Computed values

Calculations on VSeClBr in Imm2 with PBE+D3(BJ) yield an atomic volume of 23.3 A^3/atom.
Calculations on ordered ZnS0.1Se0.8Te0.1 in Cm ((001) biaxial strain, ε = -1%) with PBE+D3(BJ) yield an atomic volume of 22.6 A^3/atom.
Calculations on ZrSSe in P2/m with PBE+D3(BJ) (remark: doubtful) yield an atomic volume of 23.2 A^3/atom.
With DFT (PBE), we obtain for TaTi in Cmmm ((010) biaxial strain, ε = -0.5%) an atomic volume of 17.6 A^3/atom.
Calculations on hexagonal AlPdY in P-62m with PET-OMAD-S (machine-learned potential) yield an atomic volume of 19.4 A^3/atom.
Calculations on ordered Li6W0.5Mo0.5N4 in P-4m2 with PET-OMat-S (machine-learned potential) yield an atomic volume of 10.0 A^3/atom.
With DFT (PBEsol), we obtain for hcp Nb in P63/mmc an atomic volume of 18.2 A^3/atom. In the lab, Nb (Im-3m) shows a volume of 18.56 Å³/atom (diffraction).
Calculations on In2BAs3 in Imm2 with PET-OMat-S (machine-learned potential) yield an atomic volume of 23.5 A^3/atom.
Calculations on SrCdAlSi2 in P3m1 with DFT (PBE) yield an atomic volume of 24.3 A^3/atom.
With DFT (PBE), we obtain for V2STe2 in P3m1 (-1.2% biaxial strain in the (0001) plane) an atomic volume of 21.9 A^3/atom.
With DFT (PBEsol), we obtain for Si5C in I-4m2 (uniaxial [001] strain of +2%) an atomic volume of 16.5 A^3/atom.
Calculations on Sn4PbS5 in I4/mmm with DFT (PBE) yield an atomic volume of 25.7 A^3/atom.